Simulation summary

With vdW-DF3-opt1, we obtain for CsRbTeF6 (P3, trigonal) (+1% isotropic strain within the (0001) plane) a V/N of 18 Å3/atom. Calculations on sodium triniobate (NaNb3O8) (C2/c, monoclinic) with HISS yield a V/N of 12 Å3/atom. When NaNb3O8 (Pmmn) is measured, the volume is 14.05 Å³/atom (diffraction).